First-principles data

Calculations on chalcopyrite CdSiAs2 with SCAN+rVV10 yield a volume of 23.6 Å³ per atom.
Calculations on WTi2SiC4 (space group P3m1, No. 156) with PBEsol yield a volume of 12.2 Å³ per atom.
With PET-MAD-S 1.6 (machine-learned potential), we obtain for Cu3Se2 (space group R32, No. 155) (at a pressure of 8 GPa) a volume of 15.4 Å³ per atom. In the lab, Cu3Se2 (P-421m) at ambient pressure shows a volume of 17.54 Å³/atom (diffraction).
Calculations on α-Sr2CrO4 (space group I4/mmm) with PBEsol yield a volume of 12.7 Å³ per atom. When Sr2CrO4 (Pna21) is measured, the volume is 14.80 Å³/atom (diffraction).
With SevenNet-0 (machine-learned potential), we obtain for CuCoP2O7 (space group C2) (at 8 GPa) a volume of 10.3 Å³ per atom. When CuCoP2O7 (P1) at ambient pressure is measured, the volume is 10.79 Å³/atom (293 K, diffraction).
With r2SCAN, we obtain for WFeNi6 (space group P4/mmm, No. 123) (at a pressure of 2.5 GPa) a volume of 11.1 Å³ per atom.
With HSE06, we obtain for Mg3Sn3Se2Te4 (space group C2/m, No. 12) (under uniaxial strain of +1% in the [001] direction) a volume of 27.9 Å³ per atom.
Calculations on TaRhCoCd (space group I-4m2, No. 119) with BEEF-vdW yield a volume of 15.5 Å³ per atom.
Calculations on Ga5Al3Se7S (space group P3m1, No. 156) with HSE06+D3 yield a volume of 24.8 Å³ per atom.
Calculations on BaClI (space group C2/m, No. 12) with vdW-DF2 yield a volume of 44.7 Å³ per atom.
Calculations on HfVSi4C6 (space group Cm) with PBEsol yield a volume of 11.4 Å³ per atom.
With PET-OMat-S (machine-learned potential), we obtain for La3BiSe2 (space group P-3m1, No. 164) a volume of 31.1 Å³ per atom.